Formula; Space group; System; Theory; Remark; Result; experimental value
InGaSe₂ (indium gallium selenide); #130; -; LDA; doubtful; density of states within about 0.4 eV of the Fermi level 0.120 states/eV per atom; -
MoVSn₂Se₈ (molybdenum vanadium tin selenide); #6; +0.8% biaxial strain in the (001) plane; rev-vdW-DF2; -; "density of states within about 0.4 eV of the Fermi level 0.417 states/eV per atom; energy relative to the unstrained cell 0.603 meV/atom; mean in-plane stress, positive in tension 0.487 GPa"; -
TiV₂NbO₈ (titanium vanadium niobium oxide); #71; -; r2SCAN; -; "density of states within about 0.4 eV of the Fermi level 0.334 states/eV per atom; spin polarisation near the Fermi level 96.91 %; largest spin moment on one atom 1.395 μB"; -
Si₃P₄; #220; -; LDA; doubtful; density of states within about 0.4 eV of the Fermi level 0.310 states/eV per atom; -
Fe₄O₃F₅; #38; -0.75% uniaxial strain along [010]; PBEsol; doubtful; "density of states within about 0.4 eV of the Fermi level 0.389 states/eV per atom; spin polarisation near the Fermi level -7.04 %"; -
OsSe2; Pa-3; -; r2SCAN; doubtful; density of states within about 0.4 eV of the Fermi level 0.065 states/eV per atom; -
LaAu2; Imma; -; PBEsol; -; "density of states within about 0.4 eV of the Fermi level 0.697 states/eV per atom; melting point 1268 K"; melting point 1487 K
Co₃NiSi₈ (cobalt nickel silicide); #47; -; PBEsol; -; density of states within about 0.4 eV of the Fermi level 0.276 states/eV per atom; -
W-Mo-Al compound WMoAl₁₀; #149; -1% biaxial strain in the (0001) plane; PBE; -; "density of states within about 0.4 eV of the Fermi level 0.183 states/eV per atom; energy relative to the unstrained cell 2.860 meV/atom; mean in-plane stress, positive in tension -2.889 GPa"; -
NaSnS₂ (sodium tin sulfide); #227; -; PBEsol; -; "density of states within about 0.4 eV of the Fermi level 0.480 states/eV per atom; energy relative to the R-3m order 12.53 meV/atom"; -
Hf4CN3; Pmmm; at 3 GPa; PBE; -; density of states within about 0.4 eV of the Fermi level 0.261 states/eV per atom; -
PtAs (platinum arsenide); #194; -; r2SCAN; -; density of states within about 0.4 eV of the Fermi level 0.467 states/eV per atom; -
Cu₂SSe; #156; -1% biaxial strain in the (0001) plane; PBE; -; density of states within about 0.4 eV of the Fermi level 0.317 states/eV per atom; -
ZrTi₄Nb₃N₈ (zirconium titanium niobium nitride); #160; at 10 GPa; LDA; -; density of states within about 0.4 eV of the Fermi level 0.378 states/eV per atom; -
Cu₃Ca₂Ba₂HgO₈; #123; -; PBEsol; doubtful; density of states within about 0.4 eV of the Fermi level 0.150 states/eV per atom; -
Ti₃CN₂; #11; -1% biaxial strain in the (001) plane; PBE; -; "density of states within about 0.4 eV of the Fermi level 0.358 states/eV per atom; energy relative to the unstrained cell 3.713 meV/atom; mean in-plane stress, positive in tension -5.944 GPa"; -
FeO; I-4m2; -; r2SCAN+rVV10; -; "density of states within about 0.4 eV of the Fermi level 0.524 states/eV per atom; largest spin moment on one atom 2.842 μB"; FeO (Fm-3m): ordered moment 4.03 μB (for Fe, for the composition Fe₀.₉₉O, at 8 K, by neutron diffraction, on a powder)
Zr-Fe-Al compound ZrFe₄Al₈; #139; spins ferromagnetic; PBEsol; -; "density of states within about 0.4 eV of the Fermi level 0.553 states/eV per atom; spin polarisation near the Fermi level -18.65 %; largest spin moment on one atom 1.280 μB"; -
W₃HfS₄O₄; #65; +0.75% biaxial strain in the (001) plane; PBE; -; "density of states within about 0.4 eV of the Fermi level 0.399 states/eV per atom; energy relative to the unstrained cell 1.547 meV/atom; mean in-plane stress, positive in tension 2.383 GPa"; -
Ti-Ta-Nb-Co compound TiTa₂NbCo₈; #160; +1.6% uniaxial strain along [0001]; PBE; -; "density of states within about 0.4 eV of the Fermi level 1.415 states/eV per atom; spin polarisation near the Fermi level -11.04 %; largest spin moment on one atom 0.366 μB"; -
Ta₁₀Ge₃Si₃; #42; +3% uniaxial strain along [001]; PBE; -; "density of states within about 0.4 eV of the Fermi level 0.504 states/eV per atom; energy relative to the unstrained cell 13.26 meV/atom; uniaxial stress, positive in tension 8.559 GPa"; -
Ru-Fe-Pt compound RuFe₂Pt; #123; +1% biaxial strain in the (001) plane, other dimensions held; PBEsol; -; "density of states within about 0.4 eV of the Fermi level 1.006 states/eV per atom; largest spin moment on one atom 2.582 μB; energy relative to the unstrained cell 3.080 meV/atom; mean in-plane stress, positive in tension 4.332 GPa"; -
Hf5ZrN6; P2/m; +3.38% shear strain between [010] and [001]; SCAN; -; density of states within about 0.4 eV of the Fermi level 0.281 states/eV per atom; -
Hf₂CN; #10; -; PBE; -; "density of states within about 0.4 eV of the Fermi level 0.227 states/eV per atom; energy relative to the Pm order -5.770 meV/atom"; -